DFT results

formula	symmetry	measured	functional	average volume per atom [Å³ per atom]
Pb2YSbO6	No. 15	volume 14.33 Å³/atom (300 K, diffraction)	r2SCAN meta-GGA	14